{"compound": "YZn3", "space_group": "Fm-3m", "system": "at 3 GPa", "method": "PBEsol", "average volume per atom [Å^3/atom]": 16.6, "experiment": "YZn3 (Pnma) at ambient pressure: volume 18.62 Å³/atom (diffraction)"}
{"compound": "CdZnPb", "space_group": "P6̄m2, #187", "system": "at 8 GPa", "method": "PBEsol", "average volume per atom [Å^3/atom]": 20.3}
{"compound": "LaScNb₂O₈", "space_group": "I4̄, #82", "method": "AM05", "average volume per atom [Å^3/atom]": 12.3}
{"compound": "Sn₂HfTiO₆", "space_group": "Amm2, #38", "method": "MACE-MPA-0 (machine-learned potential)", "average volume per atom [Å^3/atom]": 14.2}
{"compound": "KNaI₂", "space_group": "R3̄m, #166", "system": "-1.5% biaxial strain in the (0001) plane", "method": "PET-MAD-S 1.6 (machine-learned potential)", "average volume per atom [Å^3/atom]": 37.7}
{"compound": "Y6ScAlN8", "space_group": "C2/m", "method": "LDA", "average volume per atom [Å^3/atom]": 12.9}
{"compound": "YTaO₄ (yttrium tantalate)", "space_group": "P4̄m2, #115", "method": "LDA", "average volume per atom [Å^3/atom]": 11.0, "experiment": "YTaO4 (P2/c): volume 12.25 Å³/atom (diffraction)"}
{"compound": "BiMnO₃ (bismuth manganite)", "space_group": "R3c, #161", "method": "PBEsol", "average volume per atom [Å^3/atom]": 12.0}
{"compound": "Hf₂ZrSe₅Te", "space_group": "Cm, #8", "system": "+1.5% biaxial strain in the (100) plane", "method": "optB88-vdW", "average volume per atom [Å^3/atom]": 27.2}
{"compound": "cubic SrNbO₃", "system": "at 5 GPa", "method": "r²SCAN+SOC", "average volume per atom [Å^3/atom]": 12.8, "experiment": "SrNbO3 (Pnma) at ambient pressure: volume 13.07 Å³/atom (diffraction)"}
{"compound": "SnNb₃C₂Ge₂", "space_group": "P3m1, #156", "method": "LDA", "average volume per atom [Å^3/atom]": 17.2}
{"compound": "Zn₃Sb₂ (trizinc diantimonide)", "space_group": "Pn3̄m, #224", "method": "PET-OMat-S (machine-learned potential)", "average volume per atom [Å^3/atom]": 26.3}
{"compound": "Cu3S2Se", "space_group": "P-6m2", "system": "-4.5% biaxial strain in the (0001) plane", "method": "SevenNet-l3i5 (machine-learned potential)", "average volume per atom [Å^3/atom]": 17.0}
{"compound": "Sb4Al2P3As3", "space_group": "P3m1", "system": "at 1 GPa", "method": "PET-OMAD-S+D3(BJ) (machine-learned potential)", "average volume per atom [Å^3/atom]": 25.9}
{"compound": "PbSn₃O₈", "space_group": "Cmmm, #65", "method": "PBE", "average volume per atom [Å^3/atom]": 13.3}
{"compound": "PbSi₃C₂Ge₂", "space_group": "P3m1, #156", "method": "GFN1-xTB (tight binding)", "average volume per atom [Å^3/atom]": 17.3}
{"compound": "CsTaS₃", "space_group": "P6₃mc, #186", "method": "SevenNet-0 (machine-learned potential)", "average volume per atom [Å^3/atom]": 29.9}
{"compound": "GeSi₂", "space_group": "Imma, #74", "system": "at 3 GPa", "method": "LDA", "average volume per atom [Å^3/atom]": 20.0}
{"compound": "SrSn₂Sb₂", "space_group": "P3̄m1, #164", "method": "r2SCAN", "average volume per atom [Å^3/atom]": 34.0}
{"compound": "LiH₂N", "space_group": "I4̄, #82", "method": "MACE-MPA-0+D3(BJ) (machine-learned potential)", "average volume per atom [Å^3/atom]": 7.8, "experiment": "volume 8.13 Å³/atom (diffraction)"}
{"compound": "HgZnS₂", "space_group": "R3m, #160", "system": "-0.8% biaxial strain in the (11-20) plane", "method": "Stillinger-Weber (force field)", "average volume per atom [Å^3/atom]": 22.1}
{"compound": "WC-type niobium nitride", "method": "RPBE", "average volume per atom [Å^3/atom]": 11.1, "experiment": "volume 10.44 Å³/atom (diffraction)"}
{"compound": "In₅NAs₄", "space_group": "I4̄m2, #119", "method": "PET-OMat-S (machine-learned potential)", "average volume per atom [Å^3/atom]": 26.4}
{"compound": "Sc₂O₃ (scandium oxide)", "space_group": "R3̄c, #167", "system": "at 10 GPa", "method": "PBE", "average volume per atom [Å^3/atom]": 11.3, "experiment": "Sc2O3 (Ia-3) at ambient pressure: volume 11.89 Å³/atom (296 K, diffraction)"}